{"formula": "BiScAl2O6 (bismuth scandium aluminum oxide)", "sg": "I-42m, no. 121", "case": "under 8 GPa", "xc": "LDA", "calculated band gap [eV]": 2.43}
{"formula": "pyrargyrite (Ag3SbS3)", "case": "biaxial ε∥ = -2.4%, (0001) plane", "experiment": "unstrained Ag3SbS3 (R3c): band gap = 1.91 eV (single crystal, 300 K, optical absorption edge)", "xc": "HSE06@PBE", "calculated band gap [eV]": 1.10}
{"formula": "LiSbSe2", "sg": "I41/amd, no. 141", "case": "+1.5% (100) biaxial strain, out-of-plane dimension fixed", "xc": "r²SCAN", "calculated band gap [eV]": 0.00}
{"formula": "SrPSe3", "sg": "P21/c, no. 14", "case": "biaxial ε∥ = +1.5%, (001) plane", "xc": "HSE06@PBE", "calculated band gap [eV]": 3.01}
{"formula": "B2 TiZn", "sg": "Pm-3m", "xc": "RPBE", "calculated band gap [eV]": 0.00}
{"formula": "w-BN", "sg": "P63mc, no. 186", "case": "biaxial ε∥ = -2%, (11-20) plane", "experiment": "unstrained BN (hexagonal, P63/mmc): band gap = 6.4 eV (approximate)", "xc": "HSE06@PBE", "calculated band gap [eV]": 6.48}
{"formula": "MnP-type MoAs", "xc": "PBEsol", "calculated band gap [eV]": 0.00}
{"formula": "GeSi4C4Sn", "sg": "Imm2", "xc": "LDA", "calculated band gap [eV]": 0.00}